When TaNbP2 in Pc is calculated with PBE, the arithmetic mean of the Voigt and Reuss shear moduli is 116.6 GPa, the VRH Young's modulus is 292.3 GPa, the highest phonon frequency at q = 0 for the cell used in the calculation is 402.8 cm-1, the mixing enthalpy with respect to I41md NbP and I41md TaP is -1.601 meV/atom, the Voigt-Reuss-Hill Poisson ratio ν_VRH is 0.253 and the longitudinal sound velocity vl (polycrystalline) is 6.354 km/s. We ran PET-OMAD-S (machine-learned potential) on Li2RhGa in F-43m and found that its arithmetic mean of the Voigt and Reuss shear moduli is 37.10 GPa, its VRH Young's modulus is 97.77 GPa, its elastic constant C11 is 112.3 GPa, its elastic constant C12 is 77.95 GPa, its elastic constant C44 is 61.65 GPa and its Voigt-Reuss-Hill Poisson ratio ν_VRH is 0.318. When Ga1 N3 Sc1 Y1 in P3m1 is calculated with PET-OMAD-S (machine-learned potential), the arithmetic mean of the Voigt and Reuss shear moduli is 71.77 GPa, the VRH Young's modulus is 190.8 GPa, the elastic constant C11 is 333.0 GPa, the elastic constant C12 is 138.7 GPa, the elastic constant C13 is 92.96 GPa and the elastic constant C33 is 364.9 GPa. We ran PBEsol on CdHg3S4 in Cm and found that its arithmetic mean of the Voigt and Reuss shear moduli is 16.04 GPa, its VRH Young's modulus is 44.20 GPa, its highest phonon frequency at q = 0 for the cell used in the calculation is 288.6 cm-1, its mixing enthalpy with respect to P63mc CdS and P63mc HgS is 2.261 meV/atom, its Voigt-Reuss-Hill Poisson ratio ν_VRH is 0.378 and its longitudinal sound velocity vl (polycrystalline) is 3.438 km/s. We ran PBEsol on zinc blende CdTe and found that its arithmetic mean of the Voigt and Reuss shear moduli is 14.10 GPa, its VRH Young's modulus is 38.02 GPa, its elastic constant C11 is 53.13 GPa, its elastic constant C12 is 35.98 GPa, its elastic constant C44 is 19.68 GPa and its Voigt-Reuss-Hill Poisson ratio ν_VRH is 0.348. When it is measured, the shear modulus is 14.2 GPa, the Young's modulus is 35.9 GPa (ceramic, 298 K, hot pressed), the C11 is 53.8 GPa (293 K), the C12 is 36.8 GPa (298 K), the C44 is 19.5 GPa and the Poisson's ratio is 0.4. We ran PBEsol on zinc blende GaN and found that its arithmetic mean of the Voigt and Reuss shear moduli is 105.2 GPa, its VRH Young's modulus is 265.8 GPa, its elastic constant C11 is 269.8 GPa, its elastic constant C12 is 146.8 GPa and its elastic constant C44 is 150.6 GPa. In experiments on it, the C11 is 285 GPa (4.7 K, picosecond acoustics). In experiments on GaN (F-43m), the Young's modulus is 293 GPa (film, Berkovich nanoindentation), the C12 is 149 GPa (film, 515 nm, 295 K, surface Brillouin scattering) and the C44 is 157.7 GPa (film, 515 nm, 295 K, surface Brillouin scattering). In experiments on GaN (wurtzite, P63mc), the shear modulus is 121 GPa (single crystal, indentation). When I1 P1 Sr2 in R-3m is calculated with PBEsol, the arithmetic mean of the Voigt and Reuss shear moduli is 19.50 GPa, the VRH Young's modulus is 48.55 GPa, the elastic constant C11 is 63.68 GPa, the elastic constant C12 is 18.00 GPa and the elastic constant C13 is 19.12 GPa. When ordered Sc0.5In0.5N in P-4m2 is calculated with PET-OMat-S (machine-learned potential), the arithmetic mean of the Voigt and Reuss shear moduli is 45.62 GPa, the VRH Young's modulus is 122.1 GPa, the elastic constant C11 is 214.3 GPa, the elastic constant C12 is 63.15 GPa, the elastic constant C13 is 103.4 GPa and the elastic constant C33 is 161.9 GPa. We ran PBEsol on ordered Si0.5Ge0.25Sn0.25 in Pmm2 (+0.75% biaxial strain in the (001) plane) and found that its arithmetic mean of the Voigt and Reuss shear moduli is 43.91 GPa, its VRH Young's modulus is 108.4 GPa, its strain-induced change in total energy is 0.897 meV/atom, its mean in-plane normal stress in the tension-positive convention is 0.859 GPa, its Voigt-Reuss-Hill Poisson ratio ν_VRH is 0.234 and its longitudinal sound velocity vl (polycrystalline) is 5.442 km/s. When ordered Cd0.75Hg0.25S in P-4m2 is calculated with PET-OMAD-S (machine-learned potential), the arithmetic mean of the Voigt and Reuss shear moduli is 16.14 GPa, the VRH Young's modulus is 44.43 GPa, the elastic constant C11 is 87.32 GPa, the elastic constant C12 is 38.64 GPa, the elastic constant C13 is 53.92 GPa and the elastic constant C33 is 70.78 GPa. We ran PBEsol on half-Heusler LiCdN and found that its arithmetic mean of the Voigt and Reuss shear moduli is 30.49 GPa, its VRH Young's modulus is 82.89 GPa, its elastic constant C11 is 200.3 GPa, its elastic constant C12 is 47.17 GPa, its elastic constant C44 is 14.60 GPa and its Voigt-Reuss-Hill Poisson ratio ν_VRH is 0.359. When Cd1 Mg1 Te3 Zn1 in P3m1 is calculated with PET-OMAD-S (machine-learned potential), the arithmetic mean of the Voigt and Reuss shear moduli is 14.65 GPa, the VRH Young's modulus is 39.15 GPa, the elastic constant C11 is 62.96 GPa, the elastic constant C12 is 30.26 GPa, the elastic constant C13 is 25.76 GPa and the elastic constant C33 is 69.59 GPa. When zinc blende ZnS in F-43m is calculated with PET-OMAD-S (machine-learned potential), the arithmetic mean of the Voigt and Reuss shear moduli is 33.28 GPa, the VRH Young's modulus is 87.09 GPa, the elastic constant C11 is 102.4 GPa, the elastic constant C12 is 62.41 GPa, the elastic constant C44 is 46.84 GPa and the Voigt-Reuss-Hill Poisson ratio ν_VRH is 0.308. In the lab, ZnS (F-43m) shows a shear modulus of 30.9 GPa (isotropic average of measured elastic constants), a Young's modulus of 74.5 GPa (Cleartran), a C11 of 104 GPa (cubic, single crystal), a C12 of 65.3 GPa (cubic, 293 K), a C44 of 46.1 GPa (at room temperature, on a single crystal) and a Poisson's ratio of 0.29 (sphalerite, CVD material). When NaCl-type LiI is calculated with PBEsol, the arithmetic mean of the Voigt and Reuss shear moduli is 15.07 GPa, the VRH Young's modulus is 37.03 GPa, the elastic constant C11 is 42.76 GPa, the elastic constant C12 is 12.70 GPa, the elastic constant C44 is 15.10 GPa and the highest phonon frequency at q = 0 for the cell used in the calculation is 173.1 cm-1. When it is measured, the shear modulus is 10.89 GPa (NaCl structure, polycrystal, 298 K, Voigt-Reuss-Hill average of single-crystal constants, from single-crystal elastic constants), the Young's modulus is 27.45 GPa (NaCl structure, polycrystal, 298 K, Voigt-Reuss-Hill average of single-crystal constants, from single-crystal elastic constants), the C11 is 28.5 GPa (single crystal, 298 K), the C12 is 14 GPa (rock salt, single crystal) and the C44 is 14.07 GPa (NaCl structure, single crystal, 298 K, adiabatic, ultrasonic). We ran PBEsol on wurtzite ZnTe in P6_3mc and found that its arithmetic mean of the Voigt and Reuss shear moduli is 23.71 GPa, its VRH Young's modulus is 61.49 GPa, its elastic constant C11 is 84.47 GPa, its elastic constant C12 is 37.57 GPa and its elastic constant C13 is 27.37 GPa. In experiments on ZnTe (F-43m), the shear modulus is 23.4 GPa and the Young's modulus is 61.1 GPa. When NbTaW2 in P4/mmm is calculated with PET-OMAD-S (machine-learned potential), the arithmetic mean of the Voigt and Reuss shear moduli is 60.22 GPa, the VRH Young's modulus is 165.8 GPa, the elastic constant C11 is 304.4 GPa, the elastic constant C12 is 183.3 GPa, the elastic constant C13 is 184.2 GPa and the elastic constant C33 is 307.3 GPa.